Simulation summary

Task: estimate the PET-OMAD-S (machine-learned potential) result for InGa2N3 (space group Cmc2_1).
Answer: volume 12.6 A^3/atom

Task: estimate the DFT-LDA result for ordered KBa1.5Sr0.5Ca (space group R3m) (remark: doubtful: it includes the strain energy of another functional's geometry).
Answer: heat of formation 0.15 eV per atom

Task: estimate the r²SCAN+rVV10 result for a nanosheet of TaW3S8 (space group Cm) (thickness of 2 layers).
Answer: cleavage energy 0.41 J m⁻²

Task: estimate the CHGNet 0.3.0 (machine-learned potential) result for Pr (space group Fm-3m).
Answer: volume 36.6 A^3/atom
When Pr (P63/mmc) is measured, the volume is 34.51 Å³/atom (diffraction).

Q: What does DFT (PBEsol) give for NiGe (0 1 0) (space group Pmmn) (6.7 Å thick film) (remark: doubtful: it includes the strain energy of another functional's geometry)?
A: The surface energy is 1.43 J m⁻².

Task: estimate the MACE-MPA-0 (machine-learned potential) result for Nb3Cd (space group Pm-3n).
Answer: polycrystalline longitudinal sound velocity 4.624 km s⁻¹, S-wave velocity of the polycrystalline material 2.410 km s⁻¹ and ΘD (elastic) 303.4 K

Task: estimate the DFT (PBEsol) result for substitutional Zr on the Cr site (Zr_Cr) in HfCr3N4 (space group Pm-3m) (site fraction 1/12) (remark: not the ground state; doubtful).
Answer: energy of substitution -3.05 eV

Q: What does DFT (PBEsol) give for a nanosheet of ordered GaSe0.75S0.25 (remark: doubtful)?
A: The E_vac − E_CBM is 3.90 eV.

Task: estimate the PBE+D3(BJ) result for a neutral P antisite on the Sb site (P_Sb) in ordered InP0.75Sb0.25 (space group I-42m) (32 atoms per supercell, pure elements as reference) (remark: doubtful: it includes the strain energy of another functional's geometry).
Answer: ΔEf -0.49 eV

Q: What does DFT (PBE) give for a sheet of PdTaNbSe6 (space group Cm) (1 layer)?
A: The density of states within about 0.2 eV of the Fermi energy is 0.173 states/eV per atom.

Task: estimate the DFT (PBE) result for ordered Al0.75Ga0.25P (space group P-43m).
Answer: mixing enthalpy with respect to F-43m GaP and F-43m AlP 2.409 meV/atom

Q: What does r2SCAN meta-GGA give for a neutral O-site vacancy (V_O) (site 2 of 5) in ordered Mg0.2Zn0.8O (space group R3m) (supercell of 30 atoms)?
A: The calculated widest band gap in the vicinity of the Fermi level is 1.034 eV and the calculated ε(lowest unoccupied) − ε(highest occupied) is 1.034 eV.
Experiment gives Mg0.2Zn0.8O (wurtzite, P63mc) a band gap of 3.58 eV (film, 300 K, UV-Vis transmittance and reflectance).

Task: estimate the RPBE result for ordered AlP0.5As0.5 (11-20) (space group R3m) (7.9 Å thick film).
Answer: calculated bandgap 1.27 eV

Task: estimate the r2SCAN meta-GGA result for a (001) surface slab of MnTe2 (~8 Å thick, outermost Mn replaced by Sn).
Answer: E_vac − EF 5.11 eV

Task: estimate the DFT (PBEsol) result for Ge3SSeTe (space group Cm).
Answer: calculated widest band gap in the vicinity of the Fermi level 0.310 eV and calculated ε(lowest unoccupied) − ε(highest occupied) 0.310 eV

Task: estimate the DFT (PBE) result for a neutral Ta vacancy in ferroelectric LiTaO3 (space group R3c) (40-atom cell, from the pure elements).
Answer: ΔEf 17.70 eV

Task: estimate the PET-OMat-S (machine-learned potential) result for CoCuAl4 (space group I422).
Answer: volume 14.3 A^3/atom

Q: What does PBE+D3(BJ) give for a nanosheet of Zn2PI (space group R3m) (thickness of 3 layers)?
A: The ⟨dNN⟩ is 2.405 Å, the vertical height h between the lowest and highest atoms is 18.03 Å and the mean interlayer spacing ⟨d⟩ is 7.109 Å.

Q: What does PET-OMat-S (machine-learned potential) give for ordered Hf0.5Ti0.5Ge0.5Si1.5 (1 0 0) (space group C2) (8.6 Å thick film)?
A: The surface energy is 1.47 J m⁻².

Q: What does r²SCAN+D3(BJ) give for a nanosheet of MoSSe (space group Cm) (thickness of 3 layers)?
A: The cleavage energy is 0.45 J m⁻².

Task: estimate the DFT (PBE) result for the (010) surface of Cd3SeTe2 (space group Imm2) (13.8 Å film).
Answer: E_vac − E_CBM 4.29 eV

Q: What does DFT (PBEsol) give for Li4TeSeO8 (space group Amm2) (remark: doubtful)?
A: The mh* (harmonic average over directions) is 2.449 m_0.

Task: estimate the DFT (PBEsol) result for Pb substituting for Ga in GaAlNP (space group P3m1) (11.1% Pb).
Answer: a-axis lattice constant 3.536 Å, cell length c 5.872 Å, avg. dopant–NN distance (4 neighbors) 2.565 Å and ΔV/V (per-atom volumes) 2.985 %

Task: estimate the DFT (PBE) result for ordered Mg0.5Zn0.5O (11-20) (space group P3m1) (6.5 Å thick film).
Answer: IP 5.60 eV

Q: What does DFT-LDA give for δ-Ni2Al3 (0001) (14.8 Å thick film)?
A: The E_vac − EF is 4.34 eV.

Q: What does DFT (PBEsol) give for Au5Ag (1 1 0) (space group C2/m) (8.2 Å thick film)?
A: The calculated bandgap is 0.00 eV.

Q: What does LAK give for Na3Cl2Br (11-20) (space group P-6m2) (8.0 Å thick film)?
A: The calculated Eg^dir is 4.899 eV.

Q: What does DFT (PBE) give for Na4Fe2ZnCdAs4 (space group I-42m) (remark: not the ground state; doubtful: it includes the strain energy of another functional's geometry)?
A: The heat of formation is -0.22 eV per atom.

Q: What does DFT (PBEsol) give for a neutral Au-site vacancy (V_Au) in AuCuAl4 (space group Cccm) (supercell of 36 atoms)?
A: The mean radial shift ⟨Δr⟩ of the defect's first neighbours (negative if inward) is -0.126 Å and the maximum atomic displacement in the host lattice is 0.151 Å.

Task: estimate the LAK result for AgCuO (space group P4_322).
Answer: calculated Eg^dir 0.750 eV

Task: estimate the DFT-LDA result for TiTaWMo (0 1 0) (space group Cmm2) (4.5 Å thick film).
Answer: ⟨dNN⟩ 2.534 Å, distance between the top and bottom atomic planes of the slab 2.226 Å and minimum interatomic distance 2.425 Å

Task: estimate the r2SCAN meta-GGA result for Mg substituting for Al in CuPt-ordered GaAlAs2 (space group R3m) (1 in 7) (remark: doubtful: it includes the strain energy of another functional's geometry).
Answer: energy of substitution 0.95 eV